First-principles data

[PBEsol] Pt₃Co₄Fe₃ (P3m1): density of states within about 0.2 eV of the Fermi level = 1.004 states/eV per atom, spin polarisation near the Fermi level = -62.50 %, largest spin moment on one atom = 2.744 μB
[PET-OMat-S (machine-learned potential)] InAlPAs (P3m1): volume = 24.9 Å³/atom
[DSH] SrB₂S₄ (R3̄): calculated band gap = 4.85 eV
[PBEsol] SnSr₂Ba₂S₅ (P1), P1 order with 56% unlike pairs (remark: doubtful): hole mass (harmonic mean over directions) = 0.635 m_e
[PBEsol] NiCo₃Hf₂Si₄ (P4̄m2): net magnetic moment = 0.05 μB/atom
[HSE06] AlNaAsH (P6₃mc): calculated band gap = 2.79 eV
[PBEsol] HgPbSrO₂Cl₂ (Cm): static dielectric constant = 15.9
[r2SCAN] Cr₄Mo₂V₃ (P3̄m1), +4.5% shear strain between [1-100] and [11-20]: calculated band gap = 0.00 eV
[PBEsol+SOC] AlPdNi₂ (P4/mmm): density of states within about 0.2 eV of the Fermi level = 0.906 states/eV per atom, largest spin moment on one atom = 0.289 μB, largest orbital moment on one atom, in size = 0.019 μB
[r2SCAN-L] α-Ti (P63/mmc), -0.5% biaxial strain in the (11-20) plane: volume = 17.2 Å³/atom; vs experiment: unstrained Ti (P63/mmc): volume = 17.64 Å³/atom (diffraction)
[HSE06] Hf4MnGa (P4/mcc): volume = 19.8 Å³/atom
[HSE06] BaZrO3 (I4/mcm), +4.5% shear strain between [110] and [001]: mean distance to the nearest neighbour = 2.258 Å, shortest distance from Zr to its first shell of neighbours = 2.098 Å, longest distance from Zr to its first shell of neighbours = 2.100 Å
[PBEsol] Cu₂Co₃Ho (P6/mmm): volume = 13.4 Å³/atom
[r2SCAN] HgSnBi2 (P4/mmm): density = 9.910 g/cm³, lattice constant a = 4.013 Å, lattice constant c = 7.672 Å, mean distance from the Hg site to its 10 nearest neighbours = 3.662 Å
[BEEF-vdW] C₁₅H₁₀O₂ (P1̄), at 0.5 GPa (remark: doubtful: the cell isn't fully relaxed): volume = 10.0 Å³/atom; vs experiment: C15H10O2 (P-1) at ambient pressure: volume = 9.78 Å³/atom (296 K, diffraction)
[r2SCAN] BaMoAsO6 (P-31c): density = 5.130 g/cm³, mean distance to the nearest neighbour = 1.961 Å, lattice constant a = 5.165 Å, lattice constant c = 11.32 Å
[HSE06] Cd6SnSiNF (F-43m), on the lattice of Ca6SnSiNF (remark: doubtful): density of states within about 0.2 eV of the Fermi level = 0.318 states/eV per atom
[HSE06+D3(BJ)] C7H9NO2S (P1): calculated smallest direct gap = 5.122 eV
[PET-OMAD-S (machine-learned potential)] CuBa₂O₃ (Immm), -2.4% biaxial strain in the (001) plane, other dimensions held: energy relative to the unstrained cell = 12.69 meV/atom, mean in-plane stress, positive in tension = -5.423 GPa
[PET-OMat-S (machine-learned potential)] Sn₄Cu₂VZr (P4mm): lowest optical phonon at the zone centre (negative if imaginary) = 45.45 cm⁻¹
[SevenNet-0+D3(BJ) (machine-learned potential)] ordered Cd₀.₂₅Zn₀.₇₅O (Cm): bulk modulus = 128 GPa
[r2SCAN+D3(BJ)] ordered Zr₀.₅Ti₀.₅Te₂ (P2/m), +1.2% biaxial strain in the (100) plane (remark: doubtful: the average over energy may be far from the value at the Fermi level itself, and can even change the other way): density of states within about 0.2 eV of the Fermi level = 0.309 states/eV per atom
[SCAN] AuScSr₂O₆ (Fm3̄m), at 6 GPa (remark: doubtful): hole mass (harmonic mean over directions) = 2.193 m_e
[rev-vdW-DF2] GaAlIn₂Se₆ (R3m), +1.5% uniaxial strain along [11-20], other dimensions held: mean electron effective mass = 0.10 m_e
[TPSS] LiYO₂ (P6₃/mmc): hole mass (harmonic mean over directions) = 1.367 m_e
[PBEsol] Cu₁₃Pd₂ (P1̄): bulk modulus = 174 GPa
[GAM] YbKBr₃ (Pm3̄m), -0.75% biaxial strain in the (111) plane: volume = 37.1 Å³/atom
[r2SCAN] W₂NiLa₂Sr₂O₁₂ (R3̄m): volume = 12.6 Å³/atom
[MACE-MPA-0 (machine-learned potential)] Zn₄MgSe₂Te₃ (R3m): formation energy = -0.63 eV/atom
[BEEF-vdW] Al₅Ag₃PtIr (P4mm): density of states within about 0.2 eV of the Fermi level = 0.297 states/eV per atom
[r2SCAN] Pb₂AuPt (Pmma) (remark: doubtful): lattice constant b = 4.164 Å, lattice constant c = 7.851 Å
[MACE-MPA-0 (machine-learned potential)] In₂NiO₄ (Imma): bulk modulus = 144 GPa